GaSn2Br5 (Cmcm), (100) surface by r²SCAN -> surface formation energy 0.07 J/m2
trigonal Sr9Lu3ScGa2O18 (P-3c1, trigonal) by PBEsol ΔSCF, scaled to measurement -> estimated energy of the first Ce³⁺ 4f–5d absorption band 1.81 eV